Simulation summary

Within LDA, rock-salt lanthanum monosulfide is found to have a K0 of 96 GPa. When it is measured, the bulk modulus is 89 GPa (powder, synchrotron X-ray diffraction in a diamond anvil cell).
Within GGA-PBEsol, CdSiP2 (I-42d) is found to have an elastic modulus C33 of 109 GPa, an elastic modulus C44 of 54.3 GPa and an elastic modulus C66 of 52.4 GPa.